formula, symmetry, case, experiment, method, remark, net moment [μB per atom]
Ru₂Si, No. 194, -, -, r2SCAN, -, 0.41
Li₄MoO₄, No. 87, -, -, PBEsol, -, 0.07
Li₂MgMnPd₄, No. 166, (0001) in-plane biaxial strain of -3.6%, -, PBEsol, -, 0.55
AuAgCo₂In₂, No. 187, -, -, PBEsol, not the ground state, 0.47
WFe, No. 65, under uniaxial strain of -1% in the [001] direction, -, PBEsol, -, 0.00
VTaO4, P-4m2, -, -, AM05, -, 0.33
InMnO3, P63/mmc, on the lattice of InCoO3, -, PBE, -, 0.74
CdMnTe₂, No. 156, 1.5 GPa, -, SCAN, -, 1.25
silver chromium diselenide, No. 160, in the AgCrS₂ lattice, "unstrained AgCrSe2 (hexagonal delafossite-type, polar R3m): saturation moment per atom = 0.7 μB (single crystal, in a saturating field, pulsed-field magnetization)", PBEsol, -, 0.73
LaBiFe₂O₆, No. 146, (112̄0) in-plane biaxial strain of -4.5%, -, PBE, -, 0.00
Rh₃Co₃Al₂, No. 187, -, -, LDA, -, 0.00
CrPd₃, No. 166, -, -, vdW-DF, not the ground state; doubtful, 0.45